{"compound": "rhombohedral Li1 Mo3 N4", "space_group": "R3m, no. 160", "method": "isotropic Eliashberg theory in r²SCAN", "isotropic Eliashberg Tc (r2SCAN) [K]": 6.9}
{"compound": "hexagonal Al2 B8 Mg1 Mo1", "space_group": "P6/mmm, no. 191", "method": "isotropic Eliashberg theory in r²SCAN", "isotropic Eliashberg Tc (r2SCAN) [K]": 2.8}
{"compound": "rhombohedral La3 Pt4", "space_group": "R-3, no. 148", "method": "isotropic Eliashberg theory in r²SCAN", "isotropic Eliashberg Tc (r2SCAN) [K]": 0.4, "expt.": "superconducting temperature 0.51 K (at the onset of shielding, by AC susceptibility, on a polycrystal)"}
{"compound": "orthorhombic Ir1 Pt1 W1", "space_group": "Imm2, no. 44", "method": "isotropic Eliashberg theory in r²SCAN", "isotropic Eliashberg Tc (r2SCAN) [K]": 1.2}
{"compound": "BeTaTe", "space_group": "Cmcm", "method": "isotropic Eliashberg theory in r²SCAN", "isotropic Eliashberg Tc (r2SCAN) [K]": 5.0}
{"compound": "Ti2TaS6", "space_group": "P-31m", "method": "isotropic Eliashberg theory in r²SCAN", "isotropic Eliashberg Tc (r2SCAN) [K]": 0.7}
{"compound": "trigonal C2 Mo2 Ti1", "space_group": "P-3m1, no. 164", "method": "isotropic Eliashberg theory in r²SCAN", "isotropic Eliashberg Tc (r2SCAN) [K]": 1.0}